Calculated properties

According to PBE+D3(BJ), PtSeTe [No. 156] has a formation energy per atom of -0.38 eV per atom.
According to GGA-PBEsol, ordered Sc₀.₅Al₀.₅N(110) [No. 123] (19.3 Å film) has a surface energy of 1.14 J m-2.
According to GGA-PBEsol, OsAl₂ [No. 139] (under -1.6% of biaxial strain in the (001) plane) has a theoretical largest gap near E_F of 0.356 eV and a theoretical E_LUMO − E_HOMO of 0.356 eV.
According to PET-OMat-S (machine-learned potential), TiPdSi₂ [No. 31] has a formation energy per atom of -0.52 eV per atom.
At the PET-OMat-S (machine-learned potential) level, SnGeSb₂SeTe₄ [No. 8] shows a maximum zone-centre vibrational frequency of the computational cell of 162.4 1/cm.
According to DFT-LDA, a sheet of BiSbSeTe₂ [No. 160] (3 layers) (remark: doubtful) has a VBM depth below vacuum of 4.87 eV.
According to GGA-PBEsol, K₂PdO₂(010) [No. 71] (7.9 Å film) has a mean nearest-neighbour distance of 2.220 Å, a film thickness measured between the outermost atomic centers of 5.238 Å and a shortest interatomic contact of 2.048 Å.
At the GGA-PBE level, ordered Mg₀.₅Zn₀.₅O(11-20) [No. 156] (4.9 Å film) shows a theoretical band-gap energy of 2.22 eV. When Mg0.5Zn0.5O (alloy, P63mc) is measured, the band gap is 4.5 eV (film).